Computed values

crystal  symmetry  system  method  remark  result  experiment
orthorhombic Ni5AuSn2  Amm2  -  r²SCAN  -  λ 0.205; electron mean free path at 300 K 9.789 nm  -
orthorhombic TiPd5  Cmmm  -  r²SCAN  -  min. optical phonon freq. at Γ (imag. as negative) 118.2 cm-1  -
rhombohedral Na2SrPbI6  R3  -  LDA  -  calculated minimum direct band gap 3.291 eV  -
trigonal AgCaYF6  P3  -  HSE06  -  CBM effective mass 0.68 m_0  -
rhombohedral Cd4HgSSe4  R3m  +1.6% biaxial strain in the (0001) plane  PET-MAD-S 1.6 (machine-learned potential)  -  E_strained − E_unstrained 3.712 meV/atom; mean in-plane stress σ∥ (positive = tensile) 1.310 GPa  -
rhombohedral Cd4Zn3S7  R3m  -  GGA-PBEsol  doubtful  average high-frequency dielectric constant 6.335; κl,avg (300 K) 6.674 W/(m K); κL (⊥ c, 300 K) 7.181 W/(m K); phonon thermal conductivity along the c-axis at 300 K 5.660 W/(m K); orientation-averaged phonon thermal conductivity at 300 K for isotopically pure material 6.894 W/(m K); n∞ (orientational average) 2.517  -
YHf2B6  P6/mmm  -  PET-OMat-S (machine-learned potential)  without LO-TO splitting  highest optical phonon frequency at Γ 781 cm-1  -
CsI  Fm-3m  -  PET-OMAD-S (machine-learned potential)  -  Hill-averaged shear modulus GH 3.77 GPa; aggregate Young's modulus Y (VRH) 9.94 GPa; E − E(CsCl-type) 1.32 meV/atom; νH 0.320; longitudinal wave speed cL in a polycrystal 1.914 km/s; transverse acoustic velocity vT in polycrystalline form 0.985 km/s  CsI (CsCl structure, Pm-3m): Poisson's ratio 0.268 (polycrystal, 298 K, Voigt-Reuss-Hill average of single-crystal constants, from single-crystal elastic constants); CsI (CsCl type, Pm-3m): longitudinal speed of sound 2.225 km/s (286 K, Hill average of single-crystal elastic constants, ultrasonic pulse), transverse speed of sound 1.276 km/s (286 K, Hill average from single-crystal constants, ultrasonic pulse); CsI (Pm-3m): Young's modulus 18 GPa; CsI (cubic, Pm-3m): shear modulus 7.1 GPa (293 K, polycrystalline average calculated from single-crystal elastic data)
cubic TiNi4Cu  F-43m  -  TM  -  calculated bandgap 0.00 eV  -
tetragonal Sc2PdAu  P4/mmm  -  rMS-RPBEl  -  mean density of states in a window of roughly ±0.2 eV centred on EF 0.682 states/eV per atom; average band velocity magnitude at EF 5.715 10⁵ m/s  -
monoclinic AgCdAlSe3  Cm  -  GGA-PBEsol  -  E_form -0.55 eV/atom  -
orthorhombic Au2In2B  Immm  -  HSE06  -  calculated bandgap 0.00 eV  -
trigonal Cd5Hg3S8  P3m1  -1% biaxial strain in the (0001) plane  r²SCAN50  -  calculated minimum direct band gap 3.673 eV  -
C15 TiCo2  -  +3% biaxial strain in the (110) plane, other dimensions held  r²SCAN  without LO-TO splitting  highest optical phonon frequency at Γ 339 cm-1  -
Cs2NaAlCl6  Fm-3m  -  PET-MAD-S 1.6 (machine-learned potential)  -  average volume per atom 27.2 Å³ per atom  -
triclinic PtO2F2  P-1  -  GW (G0W0@r²SCAN)  -  calculated minimum direct band gap 2.949 eV  -
orthorhombic Co9Al2Ga  Immm  -  r²SCAN  -  ΔE_mix vs. Fm-3m Co3Al and Fm-3m Co3Ga -1.128 meV/atom; νH 0.287; longitudinal wave speed cL in a polycrystal 6.207 km/s; transverse acoustic velocity vT in polycrystalline form 3.392 km/s; θD^el 501.0 K  -
monoclinic MgCd2BeSSe3  Pm  -  optB88-vdW  -  calculated minimum direct band gap 1.014 eV  -
rock-salt SrO  Fm-3m  +3.6% shear strain between [001] and [110]  WC  without LO-TO splitting  highest optical phonon frequency at Γ 221 cm-1  unstrained SrO (Fm-3m): highest zone-centre phonon 224.2 cm⁻¹ (TO mode)
monoclinic Fr2Ga2Bi2O  C2/m  -  BEEF-vdW  without LO-TO splitting  highest optical phonon frequency at Γ 536 cm-1  -
monoclinic Na2Ga2OSe3  C2  -1% uniaxial strain along [010]  r²SCAN  -  min. optical phonon freq. at Γ (imag. as negative) 64.42 cm-1; average high-frequency dielectric constant 4.706; n∞ (orientational average) 2.169  -
rhombohedral Al6WO12  R-3  -  HSE06  -  calculated bandgap 4.21 eV  -
cubic Gd3ScO  Pm-3m  at 6 GPa  r²SCAN  not the ground state  mean density of states in a window of roughly ±0.2 eV centred on EF 0.911 states/eV per atom; spin polarization P close to the Fermi level -9.48 %; highest spin moment of any atom 6.953 μ_B  -
tetragonal NbAsP  P4/nmm  -  GGA-PBEsol  without LO-TO splitting  highest optical phonon frequency at Γ 362 cm-1  -